Computed values

orthorhombic Ag₃Sn, (100)-plane biaxial strain: +2% by r²SCAN => volume 19.2 Å³/atom; vs experimental value: unstrained Ag3Sn (Pmmn): volume = 18.49 Å³/atom (diffraction)